compound; symmetry; case; functional; remark; result; lab value
SrIn₅ intermetallic; P6/mmm; -; r²SCAN; -; resistivity ρ at 300 K 38.8 μΩ·cm; -
Ba₂AlAu intermetallic; P3m1; -; MACE-MPA-0 (machine-learned potential); without LO-TO splitting; maximum zone-center phonon frequency (no LO-TO splitting) 200 1/cm; -
h-MgO; P6₃/mmc; under biaxial strain of +1.5% in the (11-20) plane, other dimensions fixed; mBJ; -; calculated minimum direct band gap 5.554 eV; unstrained MgO (Fm-3m): band gap 7.8 eV
RbLiGeF₆; P312; with the lattice vectors of CsLiGeF₆; RS-DDH; -; calculated E_gap 12.08 eV; -
YAlSn; P-6m2; -; DFT-LDA; -; E_f -0.50 eV atom⁻¹; -
copper arsenide Cu₃As; Pm-3m; -; rev-vdW-DF2; -; V/N 24.6 Å3/atom; Cu3As (P-3c1): volume 13.48 Å³/atom (diffraction)
GaAl₅P₅As; Cm; biaxially strained by +2% in the (001) plane; r²SCAN; -; calculated minimum direct band gap 2.112 eV; -
cesium rubidium telluride CsRbTe; P4/nmm; -; r²SCAN; -; calculated E_gap 2.23 eV; -
La3SbTe2; Immm; -; r²SCAN; -; calculated E_gap 0.00 eV; -
copper aluminum tin selenide CuAlSnSe₄; I-4; biaxially strained by -2% in the (001) plane; DFT-LDA; -; "elastic strain energy 3.915 meV per atom; average of the two in-plane principal stresses (tension taken as positive) -1.343 GPa"; -
AlAsO₄; Cmcm; -; GW (G0W0 from HSE06); -; calculated E_gap 6.62 eV; -
NiSn₂ intermetallic; R-3m; with the lattice vectors of AuSn₂; r²SCAN; -; "nearest-neighbor distance averaged over all atoms 2.870 angstrom; mean Ni-site bond distance (CN = 8) 2.912 angstrom"; -
copper nickel phosphide CuNiP; F-43m; -; PET-OMat-S (machine-learned potential); -; E_f -0.25 eV atom⁻¹; -
Li₂InAlSeS₃; P1; -; HSE; -; V/N 22.1 Å3/atom; -
NbRu₅ intermetallic; P-62m; -; PET-OMAD-S (machine-learned potential); -; B_0 285 GPa; -
Ti5Au; Cmmm; -; HSE; without LO-TO splitting; maximum zone-center phonon frequency (no LO-TO splitting) 298 1/cm; -
yttrium copper nickel phosphide YCuNiP₂; I-4m2; -; GGA-PBEsol; without LO-TO splitting; maximum zone-center phonon frequency (no LO-TO splitting) 349 1/cm; -
In₂SnTeO₈; Cmmm; -; SCAN+rVV10; -; V/N 12.3 Å3/atom; -
Mg₂HfIn intermetallic; P4/mmm; -; SOGGA11; -; E_f -0.10 eV atom⁻¹; -
AgCNS; Cm; -; r2SCAN-L; -; V/N 23.0 Å3/atom; AgCNS (C2/c): volume 17.71 Å³/atom (diffraction)
ZrSe3; P21/m; -3% biaxial strain in the (001) plane; GFN1-xTB (tight binding); -; lowest zone-center optical phonon frequency (negative if imaginary) 54.66 1/cm; -
gadolinium aluminum oxide GdAlO₃; R-3c; -; SevenNet-0 (machine-learned potential); -; E_f -3.30 eV atom⁻¹; GdAlO3 (perovskite, Pnma): formation enthalpy -1785 kJ/mol (298 K)
K₂In₂SiGe₃O₁₂; P1; -; r²SCAN; -; E_f -2.09 eV atom⁻¹; -
Ti2Ta2N3; I4/mmm; -; r²SCAN; -; resistivity ρ at 300 K 42.3 μΩ·cm; -
Pb3HgSeTe3; Amm2; -; DFT-LDA; -; B_0 33 GPa; -
B2 CoHf; -; with the lattice vectors of CoIn; optPBE-vdW; -; "density of states N(E) averaged over approximately E_F ± 0.2 eV 1.111 states/eV per atom; ⟨v_F⟩ 3.700 10⁵ m/s; degree of spin polarisation around E_F -14.38 %; maximum spin magnetic moment on a single atom 0.498 μB"; -
MgVSi; P4/nmm; at 4 GPa; SCAN; -; density of states N(E) averaged over approximately E_F ± 0.2 eV 0.499 states/eV per atom; -
potassium gold copper telluride K₂AuCuTe₂; C2/m; -; r²SCAN; without LO-TO splitting; maximum zone-center phonon frequency (no LO-TO splitting) 269 1/cm; -
vanadium gallium fluoride VGaF₆; R-3; -; WC; -; maximum spin magnetic moment on a single atom 1.826 μB; -
Ag₂In₄Ni₂BiSb₃; C2; -; GGA-PBEsol; -; E_f 0.03 eV atom⁻¹; -
KAcPH; P4/nmm; -; GGA-PBEsol; without LO-TO splitting; maximum zone-center phonon frequency (no LO-TO splitting) 956 1/cm; -
magnesium zinc potassium fluoride MgZnK₂F₆; Fm-3m; -; vdW-DF3-opt1; -; V/N 12.9 Å3/atom; -